First-principles data

At the PBE0 level, BaMgF4 (Cmc21) shows an atomic volume of 14.8 Å³/atom. Experimentally, it has a volume of 14.47 Å³/atom (150 K, diffraction).

At the PBEsol, at 300 K with vibrations, on the crystal relaxed again in that level, B2 cobalt aluminide shows an atomic volume of 11.4 Å³/atom.

According to RPBE, monoclinic nickel diphosphide (C2/c, No. 15) has an atomic volume of 15.3 Å³/atom. As measured, it has a volume of 14.59 Å³/atom (diffraction).

At the optB88-vdW level, iseite (Mn2Mo3O8) shows an atomic volume of 11.5 Å³/atom. Experiment gives it a volume of 11.50 Å³/atom (diffraction).